DFT results

Pb6S2SeTe3 (Pmmm) (-1.5% isotropic strain within the (001) plane) was studied in HSE06, where its cell length a equals 4.384 angstrom, its b lattice parameter equals 6.229 angstrom, its c-axis lattice parameter equals 13.50 angstrom, its ρ equals 7.970 g cm⁻³, its ⟨dNN⟩ equals 3.109 angstrom and its min. Pb–1NN distance equals 3.096 angstrom.
Within PBEsol, ZrNiSi2 (Pmn21) is found to have a volume of 14 Å³ per atom.
Mn3Ge (Pm-3n) (on the lattice of Mo3Ge) was studied in PBEsol+DMFT, where its maximum long-time d-shell magnetic moment in the paramagnetic phase equals 3.243 μ_B and its largest instantaneous d-electron local moment equals 3.475 μ_B.
Ta2SiC (P63/mmc) was studied in PET-OMAD-S (machine-learned potential) (remark: without LO-TO splitting), where its maximum zone-center phonon frequency (no LO-TO splitting) equals 643 1/cm.
K2NbCl2Br4 (C2/m) (under 1.5 GPa) was studied in MS-B86bl, where its electronic density of states near the Fermi level (within about 0.2 eV) equals 0.947 states/eV per atom.
AuIn2BiSe2 (I-4m2) was studied in HSE06, where its calculated bandgap energy equals 0.0 eV.
La2STeH2 (P-3m1) (+1% uniaxial strain parallel to [1-100]) was studied in GW (G0W0@r2SCAN), where its calculated minimum direct energy gap equals 3.027 eV.
Within MN15-L, SrPdFeAs2 (F222) is found to have a net spin moment of 0.0 μB per atom.
zinc-blende GaN (F-43m) (-0.8% uniaxial strain parallel to [110]) was studied in r²SCAN, where its volume equals 11 Å³ per atom. As measured, unstrained GaN (P63mc) has a volume of 11.52 Å³/atom (diffraction).
Zr6AlCrO2 (Amm2) was studied in PBEsol, where its volume equals 16 Å³ per atom.
Within BEEF-vdW, La4PTe2Se (P2/m) is found to have an electronic density of states near the Fermi level (within about 0.2 eV) of 0.533 states/eV per atom.
Within PET-OMAD-S (machine-learned potential), BaBiAlS4 (C2/m) is found to have a volume of 28 Å³ per atom.
Within HSE06+D3(BJ), CuAgIrBr6 (R3) (+2.4% biaxial strain parallel to (0001), zero out-of-plane strain) is found to have a net spin moment of 0.1 μB per atom.
Within GFN1-xTB (tight binding), karrooite (MgTi2O5) (Cmcm) is found to have a volume of 10 Å³ per atom. In experiments on it, the volume is 11.37 Å³/atom (diffraction).
Ta4Co (Ibam) was studied in PBEsol, where its electronic density of states near the Fermi level (within about 0.2 eV) equals 0.885 states/eV per atom.
Within PBEsol, Ta2Co3NiSi6 (R3m) (under 3 GPa) is found to have a volume of 14 Å³ per atom.
Within LDA (VWN)+SOC, Ta3B2 (P4/mbm) is found to have an electronic density of states near the Fermi level (within about 0.2 eV) of 0.279 states/eV per atom.
Within HSE06, Cs2RbFeF6 (I4/m) (collinear AFM, moments changing sign from one (110) plane to the next) is found to have a calculated bandgap energy of 5.1 eV.
Within AM05, Ni3AgSn3 (Cm) (remark: doubtful: it includes the strain energy of another functional's geometry) is found to have an enthalpy of formation of 0.0 eV atom⁻¹.
MoIr3 (I4/mmm) was studied in r²SCAN, where its electronic density of states near the Fermi level (within about 0.2 eV) equals 0.831 states/eV per atom and its Fermi-surface average of vF equals 4.663 10⁵ m/s.
Within r2SCAN+rVV10, Ba2IrAl (R3m) is found to have a calculated bandgap energy of 0.0 eV.
Within SG4, ordered Pt3In0.5Al0.5 (P4/mmm) is found to have a volume of 15 Å³ per atom.
Y2Pt2In (P4/mbm) (-1.5% isotropic strain within the (001) plane) was studied in HSE06, where its avg. in-plane stress (+ = tension) equals -2.330 GPa.
Zr5Se4 (I4/m) was studied in SevenNet-l3i5 (machine-learned potential), where its volume equals 23 Å³ per atom.
Within rVV10, CSe2 (P42/mnm) (under 4 GPa) is found to have an elastic modulus C11 of 30.01 GPa, an elastic modulus C12 of 32.10 GPa, an elastic modulus C13 of 24.79 GPa, an elastic modulus C33 of 39.60 GPa and an elastic modulus C44 of 9.95 GPa.
NaSr2Fe2N3 (C2/c) (uniaxial strain ∥ [100]: -4.5%, transverse dimensions constant) was studied in r²SCAN, where its ⟨dNN⟩ equals 2.103 angstrom, its min. Fe–1NN distance equals 1.854 angstrom and its maximum distance from Fe to its first-shell neighbors equals 1.917 angstrom.
CsRbNiBr5 (Imm2) was studied in HSE06, where its largest single-site spin moment (m_max) equals 1.113 μ_B.
SrRhAs (P213) was studied in WC, where its electronic density of states near the Fermi level (within about 0.4 eV) equals 0.336 states/eV per atom.
Within CHGNet 0.3.0 (machine-learned potential), Gd3SbO3 (C2/m) (under 5 GPa) (remark: not the ground state) is found to have a volume of 19 Å³ per atom. Measurements on Gd3SbO3 (C2/m) at ambient pressure find a volume of 19.30 Å³/atom (293 K, diffraction).
K5CuO2Te (P4/mmm) was studied in r²SCAN, where its elastic modulus C33 equals 50.66 GPa, its elastic modulus C44 equals 8.00 GPa, its Poisson's ratio from the Hill-averaged bulk and shear moduli equals 0.302, its longitudinal wave speed cL in a polycrystal equals 3.889 km s⁻¹, its transverse wave speed cT in a polycrystalline solid equals 2.072 km s⁻¹ and its Debye temperature from elastic constants equals 224.9 K.
Within HSE06, Sc4AlC2Pb (P-6m2) is found to have a volume of 18 Å³ per atom.
Within PBEsol, V2Pt2S6TeSe (Cm) is found to have a mean distance between the vanadium site and the 5 closest atoms of 2.369 angstrom.